DFT results

1. Rb2PdC2 (P-3m1, #164): r2SCAN meta-GGA volume 26 A^3/atom [measured: volume = 26.30 Å³/atom (diffraction)]
2. NaYI3 (P6322, #182): r²SCAN+rVV10 volume 37 A^3/atom
3. ZrNI (R-3m): r²SCAN+rVV10 ρ 6.10 g/cm3, decomposition energy (negative if stable) 13 meV/atom, atomization energy per atom 5.73 eV/atom [measured: ZrNI (FeOCl type, Pmmn): density = 5.31 g/cm³ (X-ray density, X-ray powder diffraction)]
4. ScTeBr (Pmmn, #59): HSE06 hybrid DFT calculated Eg 1.3 eV